orthorhombic Ge2Si(100) in Pmn21, 5.9 Å film, hydrogen-capped
functional: DFT (LDA)
slab thickness between the outermost non-H nuclei: 3.923 angstrom
minimum interatomic distance excluding H atoms: 2.371 angstrom

rhombohedral HgCdS2 in R3m, neutral missing Cd atom, 28-atom cell
functional: DFT (LDA)
remark: doubtful
total spin moment ms of the cell: 0.222 μ_B
largest single-site spin moment (m_max): 0.035 μ_B

tetragonal NiLa2S4 in I4/mmm
functional: PW91
DOS near EF (about ±0.2 eV): 0.670 states/eV per atom
spin polarization around the Fermi energy: -50.21 %
largest single-site spin moment (m_max): 0.653 μ_B

monoclinic ZrSiO4 in P2
functional: DFT-PBEsol
electron effective mass m*: 0.62 m_0

orthorhombic SnGe4Si(100) in Imm2, 8.2 Å film, hydrogen-capped
functional: PET-OMat-S (machine-learned potential)
γ (relative to bulk and molecular H2): 0.219 J m⁻²

rock-salt ScS in Fm-3m
functional: DFT (LDA)
formation energy: -2.25 eV/atom
expt.: formation enthalpy -413 kJ/mol (NaCl type, 298 K)

tetragonal Bi2O2Se(101) in I4/mmm, 3.7 Å film
functional: DFT-PBE
computed minimum direct band gap: 1.775 eV

cubic Pt3CaO4 in Pm-3n
functional: MACE-MPA-0 (machine-learned potential)
formation energy: -1.19 eV/atom

monoclinic CuCo(100) in C2/m, 10.1 Å film
functional: vdW-DF-cx
DOS near EF (about ±0.2 eV): 0.959 states/eV per atom
spin polarization around the Fermi energy: -63.79 %
largest single-site spin moment (m_max): 1.651 μ_B

wurtzite H4NF(10-10), 11.3 Å film
functional: PW91
remark: doubtful: it includes the strain energy of another functional's geometry
surface energy σ: 0.19 J m⁻²

trigonal Ga2InAs3 in P3m1, Sn substituting for As (site 5 of 6), 1 in 18
functional: DFT-PBEsol
remark: doubtful: the moment doesn't fit the electron count, so bands are partly filled on this k-mesh
total spin moment ms of the cell: 0.681 μ_B
largest single-site spin moment (m_max): 0.160 μ_B

tetragonal MgCaF4 in P4/mmm, Ag substituting for Ca, 1 in 4
functional: DFT (r2SCAN)
energy of substitution: 9.37 eV

Cd6Se5Te in P1, neutral Cd vacancy (site 6 of 6), 24-atom cell, from the pure elements
functional: MACE-MPA-0 (machine-learned potential)
defect formation energy: 2.13 eV

rhombohedral Sc2O3(10-11) in R-3c, 6.6 Å film
functional: DFT-PBEsol
mean distance to the closest neighbouring atom: 2.027 angstrom
film thickness measured between the outermost atomic centers: 4.456 angstrom
shortest interatomic contact: 1.977 angstrom

tetragonal Pb2Pd in I4/mcm
functional: RPBE
computed energy band gap: 0.00 eV
expt.: band gap 0 eV (a metal, no gap)

rhombohedral ZrPbTe3 in R3m, neutral missing Zr atom, 35-atom cell, from the pure elements
functional: DFT (LDA)
remark: doubtful: it includes the strain energy of another functional's geometry
defect formation energy: 3.75 eV

monoclinic Al5GaN6 in Cm, neutral missing N atom (site 3 of 6), 36-atom cell, from the pure elements
functional: DFT (LDA)
remark: doubtful: it includes the strain energy of another functional's geometry
defect formation energy: 6.65 eV

orthorhombic Zn3HgS2Se2 in Amm2
functional: DFT (LDA)
formation energy: -0.59 eV/atom

trigonal SiH in P-3m1, 2D sheet, 1 layer
functional: r2SCAN+D3(BJ)
cleavage energy: 0.16 J m⁻²

TaWSe4 in P-6m2, neutral Ta vacancy, 24-atom cell, from the pure elements
functional: optB88-vdW
remark: doubtful: it includes the strain energy of another functional's geometry
defect formation energy: 3.46 eV

GeSi5N8 in I-4, neutral N vacancy (next to 1 Ge and 2 Si), 28-atom cell
functional: DFT (LDA)
total spin moment ms of the cell: 0.999 μ_B
largest single-site spin moment (m_max): 0.155 μ_B

Cu, (0001)-cut slab, about 13 Å thick, with Pd for the outermost Cu
functional: DFT-PBE
work function Φ: 5.17 eV

PtCo2Si6 in Immm, (001) surface, 11.5 Å film
functional: DFT (r2SCAN)
computed energy band gap: 0.00 eV

rhombohedral Pt3Li2SN8 in R-3m
functional: RPBE
remark: doubtful: it includes the strain energy of another functional's geometry
formation energy: 0.82 eV/atom